DFT results

Fe (iron) (#225) was studied in LDA (remark: doubtful), where its density of states N(E) averaged over approximately E<sub>F</sub> ± 0.2 eV equals 1.569 states/eV per atom, its mean carrier speed at the Fermi energy equals 3.865 10⁵ m/s, its Voigt–Reuss–Hill shear modulus equals 205.4 GPa, its Young's modulus (Voigt–Reuss–Hill average) equals 515.2 GPa, its C<sub>11</sub> equals 518.3 GPa and its C<sub>12</sub> equals 264.2 GPa. As measured, Fe (ferrite (bcc), Im-3m) has a Young's modulus of 211 GPa (293 K, dynamic technique). As measured, Fe (α, Im-3m) has a shear modulus of 82 GPa (293 K).
Pt1 Se6 Sn1 W1 (#156) (under 2 GPa) was studied in LDA (remark: doubtful), where its density of states N(E) averaged over approximately E<sub>F</sub> ± 0.2 eV equals 0.204 states/eV per atom.
Au2 Cd1 Ge1 Pt2 (#187) was studied in r²SCAN, where its density of states N(E) averaged over approximately E<sub>F</sub> ± 0.2 eV equals 0.373 states/eV per atom.
PtCd3Se3Te (P4/mmm) was studied in PBEsol (remark: doubtful), where its density of states N(E) averaged over approximately E<sub>F</sub> ± 0.2 eV equals 0.307 states/eV per atom.
Within WC, Co1 Ni2 Pt1 (#99) is found to have a density of states N(E) averaged over approximately E<sub>F</sub> ± 0.2 eV of 1.309 states/eV per atom, a mean carrier speed at the Fermi energy of 2.772 10⁵ m/s, a near-E<sub>F</sub> spin polarization of -70.69 % and a highest spin magnetic moment among all atomic sites of 1.912 Bohr magnetons.
SnCuO2 (P4mm) was studied in r²SCAN, where its density of states N(E) averaged over approximately E<sub>F</sub> ± 0.2 eV equals 0.399 states/eV per atom and its mean carrier speed at the Fermi energy equals 3.646 10⁵ m/s.
Within LDA, bcc titanium is found to have a density of states N(E) averaged over approximately E<sub>F</sub> ± 0.2 eV of 1.995 states/eV per atom, a mean carrier speed at the Fermi energy of 3.282 10⁵ m/s, a C<sub>11</sub> of 110.5 GPa, a C<sub>12</sub> of 123.7 GPa and a C<sub>44</sub> of 33.55 GPa.
NbWAlC (P-6m2) (at 8 GPa) was studied in r²SCAN, where its density of states N(E) averaged over approximately E<sub>F</sub> ± 0.2 eV equals 0.343 states/eV per atom.
Within PBE, Al2 Cu1 Ni1 (#123) ((001) in-plane biaxial strain of +2%, no out-of-plane cell relaxation) is found to have a density of states N(E) averaged over approximately E<sub>F</sub> ± 0.2 eV of 0.255 states/eV per atom, a strain energy per atom of 8.991 meV per atom and an avg. in-plane stress (+ = tension) of 5.425 GPa.
CoNiB (Fmmm) (at 8 GPa) was studied in LDA, where its density of states N(E) averaged over approximately E<sub>F</sub> ± 0.2 eV equals 0.780 states/eV per atom, its near-E<sub>F</sub> spin polarization equals -19.27 % and its highest spin magnetic moment among all atomic sites equals 0.636 Bohr magnetons.
S1 Se1 V1 (#187) (-2% equibiaxial strain in (0001)) was studied in r2SCAN+rVV10, where its density of states N(E) averaged over approximately E<sub>F</sub> ± 0.2 eV equals 0.270 states/eV per atom, its near-E<sub>F</sub> spin polarization equals -14.99 % and its highest spin magnetic moment among all atomic sites equals 0.986 Bohr magnetons.
Within LDA, Pd3Ga2Sn2 (Cm) is found to have a density of states N(E) averaged over approximately E<sub>F</sub> ± 0.2 eV of 0.422 states/eV per atom.
C1 N3 Zr4 (#166) ((0001) in-plane biaxial strain of +2.4%, no out-of-plane cell relaxation) was studied in PBEsol, where its density of states N(E) averaged over approximately E<sub>F</sub> ± 0.2 eV equals 0.314 states/eV per atom, its strain energy per atom equals 24.82 meV per atom and its avg. in-plane stress (+ = tension) equals 13.31 GPa.
Au1 In1 Li2 (#216) (under 5 GPa) was studied in PBE, where its density of states N(E) averaged over approximately E<sub>F</sub> ± 0.2 eV equals 0.289 states/eV per atom and its mean carrier speed at the Fermi energy equals 10.98 10⁵ m/s.
Within revTPSS, Bi1 Co3 In1 S2 (#166) (+3% equibiaxial strain in (0001)) is found to have a density of states N(E) averaged over approximately E<sub>F</sub> ± 0.2 eV of 0.376 states/eV per atom, a near-E<sub>F</sub> spin polarization of 40.59 % and a highest spin magnetic moment among all atomic sites of 0.371 Bohr magnetons.
Within r²SCAN, CsCl-type cobalt monosilicide is found to have a density of states N(E) averaged over approximately E<sub>F</sub> ± 0.2 eV of 0.343 states/eV per atom, a near-E<sub>F</sub> spin polarization of -46.13 %, a highest spin magnetic moment among all atomic sites of 0.943 Bohr magnetons and an energy difference ΔE with respect to the P213 phase of 154.3 meV per atom.
Within PBEsol, Al1 Fe1 La2 O6 (#148) (remark: doubtful: the run may have ended in a false, metastable or unconverged electronic or spin state) is found to have a density of states N(E) averaged over approximately E<sub>F</sub> ± 0.2 eV of 0.502 states/eV per atom, a near-E<sub>F</sub> spin polarization of -100 % and a highest spin magnetic moment among all atomic sites of 0.879 Bohr magnetons.
Within PBE, α′-Ag<sub>3</sub>In (#221) is found to have a density of states N(E) averaged over approximately E<sub>F</sub> ± 0.2 eV of 0.308 states/eV per atom, a Voigt–Reuss–Hill shear modulus of 20.97 GPa, a Young's modulus (Voigt–Reuss–Hill average) of 57.82 GPa, an energy difference ΔE with respect to the P-6m2 phase of -69.56 meV per atom, a Hill-averaged Poisson ratio of 0.378 and an isotropic aggregate V<sub>P</sub> of 3.344 km s⁻¹. When Ag3In (alloy, P63/mmc) is measured, the Young's modulus is 82.3 GPa (303 K, nanoindentation).
Au1 Co3 Sn4 (#12) was studied in revTPSS, where its density of states N(E) averaged over approximately E<sub>F</sub> ± 0.2 eV equals 0.591 states/eV per atom.
Nb2W2Mo3 (R3m) (at 5 GPa) was studied in PBEsol, where its density of states N(E) averaged over approximately E<sub>F</sub> ± 0.2 eV equals 0.788 states/eV per atom.
Within PBEsol, Be (beryllium) (#194) (under 8 GPa) is found to have a density of states N(E) averaged over approximately E<sub>F</sub> ± 0.2 eV of 0.056 states/eV per atom, a polarization-averaged intraband plasma energy of 5.827 eV, an in-plane Drude plasma frequency of 6.244 eV, a Drude plasma energy ħω_p along the c axis of 4.886 eV, a directionally averaged resistivity–mean free path product of 18.54 10⁻¹⁶ Ω m² and an in-plane ρλ product of 16.48 10⁻¹⁶ Ω m².
Within LDA, As2 Mn3 P2 W1 (#6) (+1.2% equibiaxial strain in (001)) is found to have a density of states N(E) averaged over approximately E<sub>F</sub> ± 0.2 eV of 0.658 states/eV per atom, a near-E<sub>F</sub> spin polarization of -11.02 % and a highest spin magnetic moment among all atomic sites of 1.851 Bohr magnetons.
As1 Au1 O6 Zr2 (#123) was studied in PBEsol, where its density of states N(E) averaged over approximately E<sub>F</sub> ± 0.2 eV equals 0.275 states/eV per atom.
Within optB88-vdW, TaP (tantalum phosphide) (#187) (in the unit cell of MoP) is found to have a density of states N(E) averaged over approximately E<sub>F</sub> ± 0.2 eV of 0.155 states/eV per atom, a mean carrier speed at the Fermi energy of 4.355 10⁵ m/s, a Voigt–Reuss–Hill shear modulus of 148.0 GPa, a Young's modulus (Voigt–Reuss–Hill average) of 377.1 GPa, a C<sub>11</sub> of 368.9 GPa and a C<sub>12</sub> of 183.3 GPa.